According to r2SCAN, Ti2WB6 (P6/mmm) has a bulk modulus B0 of 292 GPa.
According to PBE force theorem, Monte Carlo, CsCoFeO₄ (P6₃, hexagonal) (transition: Curie) has a magnetic ordering temperature TC (force theorem) of 1906 K.
According to r2SCAN, KCoH₈ (I-4m2, tetragonal) has a ρ of 1.80 g/cc, an E_compound − E_competing phases of 81 meV/atom and a cohesive energy of 2.46 eV atom⁻¹.
According to r2SCAN, AgNiF3 (R-3) (remark: the magnetic order is undecided) has a net magnetization of 0.00 μ_B/atom.
At the r2SCAN+U level, CsMnCrI₆ (C2, monoclinic) shows a V/N of 41.3 Å³ per atom.
At the r2SCAN+rVV10 level, Au₂Sc₃F₁₅ (P-1, triclinic) shows a ΔHf of -3.00 eV atom⁻¹.
According to r2SCAN, TbLuCF₂ (P3m1, trigonal) (remark: 4f levels left out) has a calculated lowest direct bandgap of 1.64 eV.
According to HSE06 with spin-orbit coupling, ThCr2Si2-type BaZn₂As₂ has a calculated E_gap of 0.22 eV. Measurements on it find a band gap of 0.23 eV (tetragonal ThCr2Si2-type (beta), ceramic, four-probe dc conductivity).
According to r2SCAN+U, Cs₂NiO₂(O₂) (C2/c, monoclinic) has a maximum local moment m_max of 0.78 μ_B, a Js of 0.07 T and an E(lowest non-FM order) − E(FM) of -2 meV per magnetic atom.
At the PBEsol against the same structure level, KNi₂P₂ (I4/mmm, tetragonal) (compare: structure) shows an E − E_ref (PBEsol, ref: lower-energy structure in the trial report) of 42 meV/atom.
At the r2SCAN level, EuMg₂Pd (Cmcm, orthorhombic) shows a V/N of 23.7 Å³ per atom.
According to r2SCAN, Na₃Co₃Ge₂O₁₀ (C2/m, monoclinic) has a shear modulus of 58 GPa and an elastic modulus (E) of 148 GPa.